Calculated properties

optB88-vdW gives tetragonal barium titanate (space group P4mm) (at a pressure of 4 GPa) (remark: without LO-TO splitting) a highest-frequency Γ mode without LO–TO splitting of 538 cm-1. Experimentally, BaTiO3 (tetragonal perovskite, P4mm) at ambient pressure has a highest zone-centre phonon of 520 cm⁻¹ (powder, 300 K, Raman spectroscopy). PBEsol gives anti-La2O3-type Mg$_3$Sb$_2$ (-2.25% (0001) biaxial strain, out-of-plane dimension fixed) (remark: without LO-TO splitting) a highest-frequency Γ mode without LO–TO splitting of 259 cm-1.